First-principles data

- NaB15 (Imma): AM05 volume 7.8 Å³ per atom; vs experimental value: volume 7.92 Å³/atom (diffraction)
- orthorhombic silver metaniobate (Pbcm, #57): r²SCAN+rVV10 lattice constant a 5.546 Å, lattice constant b 5.609 Å, lattice constant c 15.547 Å; vs experimental value: a = 5.547, b = 5.604, c = 15.642 Å (polycrystal, 295 K, on the paper's own axes)
- Na2MoO4 (Fd-3m): DFT-PBEsol static dielectric constant 6.4; vs experimental value: static permittivity 4.1 (ceramic, microwave, 13.394 GHz)
- dipotassium peroxide (Cmce, #64): DFT (r2SCAN) lattice constant a 6.706 Å, lattice constant b 6.966 Å, lattice constant c 6.476 Å; vs experimental value: a = 6.736, b = 7.001, c = 6.479 Å (diffraction, on the paper's own axes)
- Pd(IO3)2 (Pbca): DFT (r2SCAN) calculated band gap 1.43 eV
- Nowotny chimney-ladder Mn15Si26: B3LYP calculated least direct gap 0.56 eV; vs experimental value: band gap 0.7 eV (single crystal, thermal gap, extrapolated to 0 K, corrected for MnSi precipitates, resistivity vs temperature)
- CaTa2O6 (Pnma): revPBE+D3 formation energy -2.95 eV per atom
- aragonite CaCO3 (Pnma): r²SCAN0 static dielectric constant 8.4; vs experimental value: static permittivity 8.67 (aragonite, at 1 MHz)
- AlB2-type tantalum diboride (P6/mmm, #191): rev-vdW-DF2 longitudinal speed of sound 6.83 km/s, transverse speed of sound 4.01 km/s, Debye temperature 630 K; vs experimental value: Debye temperature 545 K
- chromium germanium carbide MAX phase: DFT-PBEsol bulk modulus 208 GPa; vs experimental value: bulk modulus 182 GPa (MAX phase)
- caesium silver indium chloride double perovskite: vdW-DF3-opt2 lattice constant a 10.433 Å; vs experimental value: a = 10.469 Å (213 K, diffraction)
- boron subphosphide (R-3m, #166): DFT (r2SCAN) calculated band gap 2.67 eV; vs experimental value: band gap 3.3 eV (300 K, indirect)